First-principles data

r²SCAN predicts that the (0 0 1) face of ZrGa3 [I4/mmm] has an E_surf of 1.61 J m-2.

r²SCAN+rVV10 predicts that BaCaSi [Pnma] has a net magnetization of 0.00 μB/atom.

r²SCAN+rVV10 gives orthorhombic LaGaO3 a shear modulus of 89 GPa and a Young's modulus E of 231 GPa.

the Bethe-Salpeter equation (on r²SCAN's bands) predicts that KCd(CO3)F [P-6c2] (gap: HSE06) has a Bethe-Salpeter binding energy E_b of the first singlet exciton of 0.939 eV, a splitting between the lowest singlet and the lowest bright exciton of 858 meV, an offset above S_1 of the lowest singlet exciton that is not optically dark of 574 meV, a total oscillator strength of the lowest bright exciton of 1.24 per nm³, a lowest bright exciton oscillator strength for optimally polarised light of 1.9 per nm³ and an E(S_1) − E(T_1) of 247.6 meV.

r²SCAN+rVV10 predicts that HgCd4Ga2Se8 [P2] has a net magnetization of 0.00 μB/atom.

r²SCAN gives Ni2GaGe3 [R3m] a V/N of 15.0 Å^3/atom.

r²SCAN predicts that YFe2Al [R-3m] has an incompressibility of 93 GPa.

r²SCAN predicts that HfFeAl [Cmcm] has a maximum magnetic moment on an individual atom of 2.40 μB, a net magnetization of 0.00 T, an absolute DOS spin polarization at E_F of 0.00 % and an energy advantage of parallel spin alignment over the best alternative arrangement of -12 meV per magnetic atom.

r²SCAN gives Cu2ZnGeTe3S [P1] a shear modulus of 29 GPa and a Young's modulus E of 74 GPa.

the study of a defect in HSE06 (on r²SCAN's structures) predicts that a F-for-O substitution (F_O) in Mg2VO4Br [Pbcm] has an E_C − E_D of the dopant (HSE06) of 2.04 eV and a HSE06 trap depth of the deepest defect level, relative to the nearest band edge of 1.98 eV.

DD-r²SCANH with spin-orbit coupling predicts that HgCd4S5 [R3m] has a DD-r²SCANH direct–fundamental gap difference E_g,dir − E_g of 0.00 eV.

HSE gives Sc17OsMo3O36 [P1] a calculated energy gap of 1.20 eV.

r²SCAN gives Cd3TeS2 [Fdd2] an average electron effective mass of 0.14 mₑ.

r²SCAN predicts that Hf3SiC [Cmcm] has a V/N of 16.4 Å^3/atom.

r²SCAN gives Au2O3 [Fdd2] a V/N of 13.2 Å^3/atom. Experiment gives it a volume of 12.95 Å³/atom (diffraction).

HSE06, as a correction to r²SCAN predicts that the (100) surface of HfGeO4 [I41/amd] has a HSE06 electron affinity of 2.78 eV and an E_vac − E_VBM (HSE06) of 9.07 eV.

derived from HSE06, and from the study of doping limits (r²SCAN+rVV10, against HSE06's band edges) gives GeAs4Se8 [F-43m] a separation of the n-type and p-type Fermi-level pinning energies of 0.77 eV.

HSE06, as a correction to r²SCAN+rVV10 gives the (0 1 0) face of orthorhombic ZnSnN2 [Pna21] an E_vac − E_VBM (HSE06) of 6.12 eV and a depth of the HSE06 conduction band edge below the vacuum level at the most stable surface of 4.62 eV.

r²SCAN+rVV10 predicts that Rb2MnF8 [Pnma] has an incompressibility of 28 GPa.

r²SCAN predicts that Ti2FeRu4RhB2 [P2/m] has a formation energy from the elements of -0.58 eV/atom.

r²SCAN gives the (001) surface of La2Pd3Cd [Pnma] a work function Φ of 3.17 eV.

r²SCAN+rVV10 predicts that the (3 1 0) face of Mg3HgS4 [P-43m] (remark: perhaps lowered by a distortion) has an E_surf of 0.81 J m-2.

a learned potential, on slabs that it relaxed and DFT didn't predicts that Ag8Au [I4/mmm] has an area-weighted surface energy of the Wulff shape (MLIP-relaxed slabs, no DFT relaxation) of 1.313 J m-2, a Wulff area fraction of the main facet family from slabs relaxed with a machine-learning potential but not with DFT of 47 %, a flatness of the Wulff polyhedron based on surface slabs relaxed only with a machine-learned force field of 1, an equilibrium morphology elongation (slabs optimised with an ML potential, not with DFT) of 1 and a sphericity Ψ of the Wulff construction from slabs optimized with a machine-learned interatomic potential and not with DFT of 0.95.

r²SCAN predicts that the (20-21) face of CrAs [P63/mmc] has an E_surf of 1.46 J m-2.